Compound  Space group  Case  Method  Remark  Result  measured
W2Ni  Fm-3m  -  EAM (force field)  -  bulk modulus 194 GPa  -
GaAl₃P₂Sb₂  P-4m2  +1% isotropic strain within the (001) plane  r2SCAN+D3(BJ)  -  volume 24.4 Å³ per atom  -
KScTi₂O₆  Amm2  -  PBE0  -  calculated smallest direct gap 5.406 eV  -
Sc₂Ge₂Te₅  P-3m1  under biaxial strain of +1.6% in the (0001) plane, other dimensions fixed  HSE06  -  calculated smallest direct gap 1.114 eV  -
Pb₂SnNbO₆  P4/mmm  -  SevenNet-l3i5 (machine-learned potential)  -  lowest optical phonon at the zone centre (negative if imaginary) -67.03 cm⁻¹  -
Ti₃CN₂  Fmmm  -  PBEsol  -  density of states within about 0.4 eV of the Fermi level 0.331 states/eV per atom; energy relative to the Cmmm order 2.611 meV/atom  -
Bi₂Sb₂P₃I₃  Cm  -  PET-OMAD-S (machine-learned potential)  -  volume 30.4 Å³ per atom  -
CdHgTe₂  P-4m2  -  PET-OMat-S (machine-learned potential)  -  shear modulus (Hill average) 13.28 GPa; Young's modulus (Hill average) 35.12 GPa; elastic constant C11 55.21 GPa; elastic constant C12 16.06 GPa; elastic constant C13 27.72 GPa; elastic constant C33 42.70 GPa  -
rhombohedral LaAlO₃  -  +3% isotropic strain within the (11-20) plane  LDA  without LO-TO splitting  highest zone-center phonon 727 cm⁻¹  -
FeCoPt2  P4/mmm  -  EAM (force field)  -  energy relative to the Cmmm structure 0.39 meV/atom  -
zinc blende GaSb  -  -  PBEsol  without LO-TO splitting  highest zone-center phonon 223 cm⁻¹  highest zone-centre phonon = 226 cm⁻¹ (by Raman scattering, on a bulk sample)
GaAlAsSb  R3m  -  LDA  -  lowest optical phonon at the zone centre (negative if imaginary) 57.34 cm⁻¹  -
Na₄RuIrO₆  C2  6 GPa  PBE0@PBE  -  largest spin moment on one atom 1.509 μB  -
TiSnS₄  P-3m1  -  rev-vdW-DF2  -  hole mass (harmonic mean over directions) 0.755 m_e  -
Cs₂PdF₆  Fm-3m  [111] axis strained uniaxially by -2%  PET-OMAD-S (machine-learned potential)  -  volume 19.9 Å³ per atom  unstrained Cs2PdF6 (Fm-3m): volume = 20.25 Å³/atom (diffraction)
Cs₅Cl₄I  P4/mmm  -  PBE  -  volume 46.0 Å³ per atom  -
MgZn₃O₄  Amm2  -1.2% isotropic strain within the (010) plane  PBEsol  -  volume 12.3 Å³ per atom  -
Ni₈GeSi₇  Cm  -1% isotropic strain within the (001) plane  PBEsol  -  density of states within about 0.4 eV of the Fermi level 0.272 states/eV per atom; energy relative to the unstrained cell 2.266 meV/atom; mean in-plane stress, positive in tension -3.062 GPa  -
NiBN₂  P-6m2  -  PBE  doubtful: it includes the strain energy of another functional's geometry  formation energy 0.38 eV per atom  -
MgPdTe₄  P2₁/c  -1% isotropic strain within the (010) plane  PBEsol  -  lattice constant a 6.651 Å; lattice constant b 6.896 Å; lattice constant c 6.831 Å; density 6.797 g/cm³; mean distance to the nearest neighbour 2.728 Å; shortest distance from Te to its first shell of neighbours 2.656 Å  -
BiVSe₄  P-6m2  -  PBE+D3(BJ)  -  volume 23.0 Å³ per atom  -
HfRuC  P-62m  -  PET-MAD-S 1.6 (machine-learned potential)  -  lowest optical phonon at the zone centre (negative if imaginary) 120.0 cm⁻¹  -
Li2AgSn  F-43m  -  r²SCAN  -  density of states within about 0.2 eV of the Fermi level 0.258 states/eV per atom; mean Fermi velocity 10.37 10⁵ m/s  -
ZnSiN₂  P3m1  +1.6% strain along [1-100], no Poisson relaxation  PET-OMAD-S (machine-learned potential)  -  energy relative to the unstrained cell 2.562 meV/atom; uniaxial stress, positive in tension 4.970 GPa  -